Computed values

monoclinic BaBiO3 [C2/m]; SevenNet-l3i5 (machine-learned potential); volume: 17.2 Å³ per atom; vs lab value: volume = 16.42 Å³/atom (diffraction)